First-principles data

According to r2SCAN-L, YRu (space group P63/mmc) has a volume per atom of 23 A^3/atom.
At the r²SCAN level, orthorhombic MoTiAs2 (space group Pmc2_1) shows a volume per atom of 17 A^3/atom.
At the MACE-MPA-0 (machine-learned potential) level, monoclinic Mo4MgCa3O16 (space group C2) shows a volume per atom of 13 A^3/atom.
At the GFN1-xTB (tight binding) level, monoclinic Ti3PbO7 (space group P2_1/m) (under uniaxial strain of -3% in the [100] direction) shows a volume per atom of 11 A^3/atom.
At the r²SCAN level, CdS (space group R3m) (-3% uniaxial strain along [1-100]) shows a volume per atom of 25 A^3/atom. Measurements on unstrained CdS (F-43m) find a volume of 24.81 Å³/atom (diffraction).
According to r2SCAN+D3(BJ), orthorhombic In3B3N4P2 (space group Amm2) has a volume per atom of 15 A^3/atom.
According to r²SCAN, cubic ZnAu4Hf (space group F-43m) has a volume per atom of 19 A^3/atom.
At the rev-vdW-DF2 level, trigonal Al2Ga6Se5S3 (space group P3m1) (external pressure of 2 GPa) shows a volume per atom of 22 A^3/atom.